Simulation summary

| Crystal | Symmetry | System | Method | Remark | Result | lab value |
|---|---|---|---|---|---|---|
| NbW5Ta2 | I4/mmm | - | PET-OMAD-S (machine-learned potential) | - | mean atomic volume 16.3 A^3/atom | - |
| Li4TiSnN4 | C2/m | - | r²SCAN+D3(BJ)-ATM | - | computed band-gap energy 1.67 eV | - |
| GaHgSe₂ | R3̄m, #166 | - | WC | - | mean atomic volume 21.4 A^3/atom | - |
| Ag4Cd2InGa | Cmmm | - | r²SCAN+SOC | - | formation energy from the elements 0.00 eV atom⁻¹ | - |
| ScTi2PtN | I4/mcm | - | LDA | - | formation energy from the elements -1.50 eV atom⁻¹ | - |
| O₃SrZr | R3̄, #148 | - | HSE06 | - | computed lowest direct band-gap energy E_dir 6.431 eV | - |
| CuAu-type CuInSe₂ | - | ε_biax = -1.5% in the (001) plane | r2SCAN | - | εzz (z normal to the (001) plane) 1.968 % | - |
| RbMg2BO3Br2 | R32 | - | r2SCAN | - | electron band mass 0.45 m_e | - |
| Mo₃N | P6₃22, #182 | lattice fixed to that of Ti₃N | HSE06 | - | computed band-gap energy 0.00 eV | - |
| Sc2Fe2Al | Immm | - | MACE-MPA-0 (machine-learned potential) | - | mean atomic volume 16.4 A^3/atom | - |
| AgLaOSe | P4/nmm, #129 | uniaxial [001] strain of -1% | DD-RSH-CAM+SOC | - | computed band-gap energy 2.47 eV | - |
| Al₃Ir₂Rh | Cmmm, #65 | - | r2SCAN | - | longest Ir bond length in the first coordination shell 2.599 Å | - |
| HfMoB4 | P6/mmm | - | LDA | - | near-Fermi-level density of states (DOS, window half-width ≈ 0.2 eV) 0.353 states/eV per atom | - |
| rhombohedral Bi₂Te₃ | - | 4.5 GPa | r²SCAN+D3(BJ) | without LO-TO splitting | highest-frequency Γ mode without LO–TO splitting 156 cm^-1 | Bi2Te3 (R-3m) at ambient pressure: highest zone-centre phonon = 132.1 cm⁻¹ (Raman) |
| CaFeMnP₂ | I4̄m2, #119 | - | PBEsol | - | formation energy from the elements -0.91 eV atom⁻¹ | - |
| N₂W | Fd3̄m, #227 | ε_biax = +3.6% in the (001) plane | r2SCAN | - | E(ε) − E(0) 21.42 meV atom⁻¹; average in-plane stress (tensile positive) 3.804 GPa | - |